Simulation summary

Compound	Symmetry	System	Theory	Result	measured
CeCoGe3	-	(100)-oriented slab, roughly 11 angstroms thick	PBEsol	lattice parameter along the a axis 4.253 Å; cell parameter along the b axis 9.633 Å; avg. NN distance rNN 2.428 Å; distance between the outermost atomic planes 8.763 Å	-
stannite Cu2HgGeS4	I-42m	Cd replacing Cu (Cd_Cu), sublattice concentration 1/8	r2SCAN	lattice parameter along the a axis 5.610 Å; unit-cell parameter c 10.46 Å; ⟨dNN⟩ (dopant site, 4-fold coordination) 2.529 Å; relative change in volume per atom 3.382 %	-
BaMnCO3F2	P63/m	N replacing O (N_O), sublattice concentration 1/18	HSE06	lattice parameter along the a axis 4.910 Å; unit-cell parameter c 9.985 Å; average distance from the dopant site to its nearest neighbor 1.309 Å; relative change in volume per atom -0.157 %	-
Cu2MnSiSe4	I-42m	-	r2SCAN	lattice parameter along the a axis 5.641 Å; unit-cell parameter c 10.88 Å	-
TaMo3Se6Te2	P3m1	Sc substituting for Mo (site 2 of 3), 1 in 9	r²SCAN+rVV10	lattice parameter along the a axis 3.443 Å; unit-cell parameter c 26.36 Å; ⟨dNN⟩ (dopant site, 6-fold coordination) 2.678 Å; relative change in volume per atom 1.638 %	-
TiTaNi2Si2	Amm2	-	r2SCAN	lattice parameter along the a axis 3.230 Å; cell parameter along the b axis 3.930 Å; unit-cell parameter c 12.80 Å; crystallographic density Dx 8.220 g/cm^3; avg. NN distance rNN 2.486 Å; smallest interatomic separation 2.308 Å	-
CrTi2ZrN4	R3m	-	PBEsol	lattice parameter along the a axis 3.044 Å; unit-cell parameter c 28.93 Å; crystallographic density Dx 6.327 g/cm^3; avg. NN distance rNN 2.110 Å; smallest interatomic separation 2.057 Å	-
Rh4Ni	I4/m	-	r2SCAN	lattice parameter along the a axis 5.926 Å; unit-cell parameter c 3.741 Å; crystallographic density Dx 11.89 g/cm^3; avg. NN distance rNN 2.631 Å; smallest interatomic separation 2.628 Å	-
HfW2	P63/mmc	Re replacing W (Re_W) (6-fold site), sublattice concentration 1/24	r2SCAN	lattice parameter along the a axis 5.388 Å; unit-cell parameter c 8.668 Å; ⟨dNN⟩ (dopant site, 6-fold coordination) 2.671 Å; relative change in volume per atom -0.233 %	-
beta-Li3TaO4	-	S replacing O (S_O) (site 4 of 4), sublattice concentration 1/16	PBEsol	lattice parameter along the a axis 8.720 Å; cell parameter along the b axis 8.664 Å; unit-cell parameter c 9.346 Å; ⟨dNN⟩ (dopant site, 6-fold coordination) 2.305 Å; relative change in volume per atom 6.018 %	-
PdNF	P-1	O replacing F (O_F), sublattice concentration 1/12	PBEsol	lattice parameter along the a axis 3.025 Å; cell parameter along the b axis 5.003 Å; unit-cell parameter c 5.603 Å; average distance from the dopant site to its nearest neighbor 1.955 Å; relative change in volume per atom -1.010 %	-
HfNi6Zn	P-6m2	-	r2SCAN	lattice parameter along the a axis 5.164 Å; unit-cell parameter c 4.114 Å; crystallographic density Dx 10.42 g/cm^3; avg. NN distance rNN 2.493 Å; mean Ni–neighbor distance (12 nearest neighbors) 2.557 Å	-
Hf2Cr3Si	P63/mmc	Y replacing Hf (Y_Hf), 25% Y doping	r2SCAN	lattice parameter along the a axis 4.992 Å; unit-cell parameter c 8.374 Å; ⟨dNN⟩ (dopant site, 16-fold coordination) 3.002 Å; relative change in volume per atom 3.103 %	-
K4H3F	Pm-3m	Cl replacing F (Cl_F), sublattice concentration 1/4	r2SCAN	lattice parameter along the a axis 5.629 Å; ⟨dNN⟩ (dopant site, 6-fold coordination) 3.021 Å; relative change in volume per atom 5.324 %	-
ordered CdS0.25Se0.75	P3m1	Ga replacing Cd (Ga_Cd) (site 3 of 8), sublattice concentration 1/24	r2SCAN	lattice parameter along the a axis 4.293 Å; unit-cell parameter c 27.99 Å; ⟨dNN⟩ (dopant site, 4-fold coordination) 2.500 Å; relative change in volume per atom -0.166 %	-
ZrRhGa	P-62m	-	r2SCAN	lattice parameter along the a axis 7.255 Å; unit-cell parameter c 3.330 Å; crystallographic density Dx 8.658 g/cm^3; avg. NN distance rNN 2.668 Å; smallest interatomic separation 2.581 Å	a = 7.214, c = 3.367 Å (X-ray diffraction)